Computed values

We ran hybrid DFT (HSE06) on Cl6 Cs1 V1 (F-43m) and found that its bulk modulus is 5 GPa. We ran PET-OMat-S (machine-learned potential) on FeNiSn (F-43m) and found that its bulk modulus is 111 GPa. When Ge2 Pd5 Sr1 (Immm) is calculated with PET-OMat-S (machine-learned potential), the bulk modulus is 99 GPa. When AlB2-type tantalum diboride (P6/mmm) is calculated with DFT (PBEsol), the bulk modulus is 320 GPa. Experiment gives it a bulk modulus of 336.3 GPa (AlB2-type hexagonal, powder, equation of state from high-pressure X-ray diffraction). We ran DFT (LDA) on PtTiGeSi (P4mm) and found that its bulk modulus is 164 GPa. When Au6 Mg1 Pt1 (I4/mmm) is calculated with EAM (force field), the bulk modulus is 149 GPa. When perovskite potassium tantalate (input structure in space group P4mm) is calculated with hybrid DFT (HSE06), the bulk modulus is 214 GPa. Measurements on it find a bulk modulus of 230 GPa. When C1 In2 Sn1 (P6_3/mmc) is calculated with hybrid DFT (HSE06), the bulk modulus is 77 GPa.